DFT results

DFT (PBEsol) run on MgCaScIn (F-43m) finished: bulk modulus = 48 GPa
hybrid DFT (HSE06) run on Sr2MgAl (P4mm) (remark: doubtful) finished: density of states within about 0.2 eV of the Fermi level = 0.616 states/eV per atom
DFT (r2SCAN) run on Sc5Ru (C2/m) finished: energy of formation = -0.25 eV/atom
MACE-MPA-0 (machine-learned potential) run on Zr3IrRh2Zn3 (P-62m) finished: lowest optical phonon at the zone centre (negative if imaginary) = 85.96 cm⁻¹
vdW-DF3-opt1 run on Cs2KOCl (P4/mmm) finished: computed smallest direct gap = 0.400 eV
HSE03 run on ZrNb3C3 (R3m), at 4.5 GPa (remark: doubtful: the average over energy may be far from the value at the Fermi level itself, and can even change the other way) finished: density of states within about 0.2 eV of the Fermi level = 0.584 states/eV per atom
DFT (r2SCAN) run on ScSbNi2O6 (R3), -1% biaxial strain in the (11-20) plane (remark: not the ground state; without LO-TO splitting) finished: top optical phonon = 713 cm-1; vs lab value: unstrained ScSbNi2O6 (R3): highest zone-centre phonon 723 cm⁻¹ (polycrystal, unpolarised Raman)
PET-MAD-S 1.6 (machine-learned potential) run on GeSi6C (P3m1) finished: lowest optical phonon at the zone centre (negative if imaginary) = 83.07 cm⁻¹
HSE03 run on Mg4In3Ga (P4/mmm) finished: density of states within about 0.2 eV of the Fermi level = 0.376 states/eV per atom
AM05 run on CoPtNi2N (P4/mmm) (remark: not the ground state) finished: net moment = 0.00 μB/atom
DFT (r2SCAN) run on Sc4AsSe3 (Cmmm), +3% biaxial strain in the (001) plane, other dimensions held finished: density of states within about 0.2 eV of the Fermi level = 0.516 states/eV per atom, energy relative to the unstrained cell = 21.50 meV/atom, mean in-plane stress, positive in tension = 5.218 GPa
DFT (r2SCAN) run on SrY2Al9 (R-3m), in the unit cell of LaY2Al9 finished: resistivity from phonons at 300 K (in the basal plane) = 27.06 μΩ cm, resistivity from phonons at 300 K (along c) = 32.31 μΩ cm, electron-phonon coupling constant λ = 0.313, electrons' mean free path at 300 K = 8.136 nm
rev-vdW-DF2 run on CuAgCdGeTe4 (I-4) finished: energy of formation = -0.12 eV/atom
hybrid DFT (HSE06) run on V4Cr (R-3m), 12 GPa finished: volume = 12.0 Å³/atom
SG4 run on BaSi2 (P4332), -1% biaxial strain in the (111) plane finished: lowest optical phonon at the zone centre (negative if imaginary) = 56.67 cm⁻¹
DFT (LDA) run on CuS (Pmmn) finished: density of states within about 0.2 eV of the Fermi level = 0.887 states/eV per atom, mean Fermi velocity = 3.549 10⁵ m/s
DFT (LDA) run on VP (I41md) finished: lowest optical phonon at the zone centre (negative if imaginary) = 236.2 cm⁻¹
DFT (PBEsol) run on Au2CdSiS3Te (Cm) (remark: doubtful: it relaxed to a cell whose proportions differ from the given one's by over 8%) finished: elastic Debye temperature = 169.1 K
DFT (r2SCAN) run on HfIr2Ga (I4/mmm), (001) in-plane biaxial strain of -1.6% finished: lowest optical phonon at the zone centre (negative if imaginary) = 122.9 cm⁻¹
TPSS run on Ag2B2TeS2Se (C2) finished: volume = 18.4 Å³/atom
DFT (PBEsol) run on HgTe (F-43m), +1.2% biaxial strain in the (001) plane finished: energy relative to the unstrained cell = 1.055 meV/atom, mean in-plane stress, positive in tension = 0.429 GPa
DFT (PBEsol) run on Pb2Ge2STe3 (R3m) finished: computed smallest direct gap = 0.490 eV
DFT (LDA) run on BiAsSe (C2/m), 1.5 GPa finished: volume = 25.6 Å³/atom
DFT (PBEsol) run on HfTiSi2S8 (I-4m2), -0.75% uniaxial deformation along [100] finished: energy relative to the unstrained cell = 0.484 meV/atom, uniaxial stress, positive in tension = -1.061 GPa